First-principles data

r²SCAN predicts that SrAl3Si in I4mm, #107 has a computed electronic band gap of 0.00 eV.
HSE predicts that ordered Mg0.5Zn0.5O in P4/nmm, #129 has a computed electronic band gap of 3.83 eV. Experimentally, Mg0.5Zn0.5O (alloy, P63mc) has a band gap of 4.5 eV (film).